monoclinic N2 O7 Si1 [No. 4] was studied in r2SCAN+rVV10, where its formation energy from the elements equals -1.00 eV/atom.
Within HSE06+D3, tetragonal Cu5 Se3 [No. 136] is found to have a magnetic moment of 0.11 μ_B/atom.
orthorhombic Bi1 O4 Ru1 [No. 43] was studied in DFT (r2SCAN), where its theoretical density equals 8.10 g/cm3, its E_hull (compound itself excluded from the hull) equals 119 meV/atom, its atomization energy per atom equals 4.40 eV/atom and its DOS at E_F equals 0.15 per eV per atom.
Within DFT (r2SCAN), orthorhombic Cd1 In2 Pt1(041) surface [No. 63] is found to have a specific surface energy of 0.77 J/m2.
trigonal Ga1 Mn1 Po2(112̄2) surface [No. 164] (spin-restricted) was studied in DFT (r2SCAN) (remark: perhaps lowered by a distortion), where its specific surface energy equals 0.54 J/m2.
triclinic C3 N5 Y1 [No. 1] was studied in r2SCAN+rVV10, where its formation energy from the elements equals -0.52 eV/atom.
trigonal Cr1 Cu5 Fe1 O13 Sc5 [No. 156] was studied in r2SCAN+U, where its volume equals 12.3 Å³/atom.
When Ni0.5Pt0.5 (alloy, Fm-3m) is measured, the saturation moment per atom is 0.22 μB (average moment per atom). rhombohedral Ni1 Pt1 [No. 166] was studied in DFT (r2SCAN), where its magnetic moment equals 0.57 μ_B/atom.
Within HSE06+D3, rhombohedral O13 Pd1 Te6 [No. 148] is found to have a theoretical band gap of 3.35 eV.
Within r2SCAN+rVV10, zinc-blende GaBi (spin-restricted) is found to have a theoretical density of 7.34 g/cm3, an atomization energy per atom of 2.78 eV/atom and a DOS at E_F of 0.051 per eV per atom.
Within hybrid DFT (HSE06), monoclinic Ca1 Cu1 Li3 Te3 [No. 11] is found to have a theoretical band gap of 2.61 eV.
tetragonal Al2 Ge1 Sb2 [No. 129] was studied in r2SCAN+rVV10, where its theoretical density equals 4.90 g/cm3, its E_hull (compound itself excluded from the hull) equals 261 meV/atom, its atomization energy per atom equals 3.36 eV/atom and its DOS at E_F equals 0.25 per eV per atom.